DFT results

orthorhombic potassium aluminate (space group Pna21) was studied in DFT (r2SCAN), where its average volume per atom equals 15 A^3/atom. When KAlO2 (Pbca) is measured, the volume is 14.35 Å³/atom (diffraction).
Within r2SCAN+rVV10, Li3ScBr6 (space group C2) is found to have a crystal density of 3.74 g cm⁻³, an energy relative to the most stable decomposition products of 3 meV per atom and a cohesion energy of 3.62 eV/atom.
Within r2SCAN+D3, cubic diamond (carbon) is found to have an average volume per atom of 6 A^3/atom. When it is measured, the volume is 5.67 Å³/atom (313 K, diffraction).
Within DFT (r2SCAN), hexagonal ScAuSb (space group P63/mmc) is found to have an average volume per atom of 23 A^3/atom.
Within r2SCAN+U+rVV10, monoclinic V5O4H(OH) (space group Cm) is found to have a formation energy from the elements of -1.7 eV/atom.
Within DFT (r2SCAN), KPd2H2 (space group P-3m1) is found to have a calculated bandgap of 0.0 eV.
hexagonal Pr3Mg3CuAg2 (space group P-62m) was studied in DFT (PBE), where its average volume per atom equals 25 A^3/atom.
trigonal zinc fluoride (space group P3221) was studied in PBE0, where its formation energy from the elements equals -2.4 eV/atom. Experimentally, ZnF2 (P42/mnm) has a formation enthalpy of -764.4 kJ/mol (298 K, fluorine bomb calorimetry).
Within DFT (PBE), orthorhombic LiBOF2 (space group Pna21) is found to have an average volume per atom of 11 A^3/atom.
Within an independent-particle absorption spectrum (r2SCAN+D4, shifted to HSE06's gap), rhombohedral LiLaP2Se6 (space group R3) (gap: HSE06, wavelength: 589, thickness: 500) is found to have a calculated optical absorption edge minus bandgap of 0.09 eV, a polarization anisotropy of the absorption onset of 0.00 eV, a linear absorption coefficient at a wavelength of 589 nm of 0.00 per μm, a theoretical maximum solar cell efficiency for a film 500 nm thick of 5.8 % and a V_d of 8.7.
Within DFT (PBE), orthorhombic MgNiAl2 (space group Cmcm) is found to have a crystal density of 3.57 g cm⁻³, a cohesion energy of 3.65 eV/atom and a DOS at the Fermi level of 0.35 per eV per atom.
Within r2SCAN+U, orthorhombic LiCr2F6 (space group Cccm) is found to have a maximum magnetic moment on an individual atom of 2.91 μB, a net magnetization of 0.00 T and an energy change from FM to the most stable non-FM ordering of -71 meV per magnetic atom.